Simulation summary

According to DFT-r2SCAN, YIn2O2 in R-3m, no. 166 has an atomic volume of 20.2 Å^3/atom.
According to DFT-r2SCAN, ordered Zr0.75Ti0.25N in P-3m1, no. 164 has an atomic volume of 11.4 Å^3/atom.
According to r2SCAN+U, KNi2CoO6 in Cmcm, no. 63 has an atomic volume of 12.8 Å^3/atom.
According to DFT-r2SCAN, ZnSi4C4 in P-3m1, no. 164 has an atomic volume of 11.5 Å^3/atom.
According to DFT-r2SCAN, Ca4ZnSi7 in P-6m2, no. 187 has an atomic volume of 20.5 Å^3/atom.
According to DFT-r2SCAN, Sc2Ti2N3 in C2/m, no. 12 has an atomic volume of 12.0 Å^3/atom.
According to DFT-r2SCAN, MgZr4N6 in C2/m has an atomic volume of 12.8 Å^3/atom.
According to r2SCAN+rVV10, BaCeSb2 in R-3m, no. 166 has an atomic volume of 36.7 Å^3/atom.
According to r2SCAN+rVV10, In3Se4 in R-3m, no. 166 has an atomic volume of 25.2 Å^3/atom.
At the DFT-r2SCAN level, Li2RhH3 in Immm shows an atomic volume of 7.8 Å^3/atom.
According to r2SCAN+U, Sr6PbFe4O10Br4Cl2 in P-4m2, no. 115 has an atomic volume of 19.3 Å^3/atom.
According to DFT-r2SCAN, CaDy3CrMn3B16 in Pm has an atomic volume of 9.7 Å^3/atom.
According to DFT-r2SCAN, Rh2PdSi in Pnma, no. 62 has an atomic volume of 13.7 Å^3/atom.
According to r2SCAN+rVV10, ordered Mg0.5Zn2.5As2 in I41cd, no. 110 has an atomic volume of 20.6 Å^3/atom.
According to DFT-r2SCAN, LuScIr2 in Fm-3m, no. 225 has an atomic volume of 17.6 Å^3/atom.
At the r2SCAN+rVV10 level, Y3Te2Se2 in C2/m, no. 12 shows an atomic volume of 30.1 Å^3/atom.
At the r2SCAN+U level, Nb11VO12 in I4/mmm, no. 139 shows an atomic volume of 12.4 Å^3/atom.
According to r2SCAN+rVV10, In3AsTe3 in Cm, no. 8 has an atomic volume of 33.5 Å^3/atom.
According to DFT-r2SCAN, HfTa3C4 in P-3m1, no. 164 has an atomic volume of 11.4 Å^3/atom.
At the DFT-PBEsol level, Pd3Bi5Te in I4mm, no. 107 shows an atomic volume of 23.9 Å^3/atom.
As measured, Lu2Cu2O5 (Pna21) has a volume of 12.50 Å³/atom (diffraction). According to DFT-r2SCAN, Lu2Cu2O5 in Pna21, no. 33 has an atomic volume of 12.5 Å^3/atom.
According to DFT-HSE06, MgZrSe2 in P63/mmc, no. 194 has an atomic volume of 20.0 Å^3/atom.
According to HSE06+D3, SmInS3 in Pnma has an atomic volume of 20.5 Å^3/atom.
According to DFT-r2SCAN, Pa2Fe3Co in P63/mmc, no. 194 has an atomic volume of 15.5 Å^3/atom.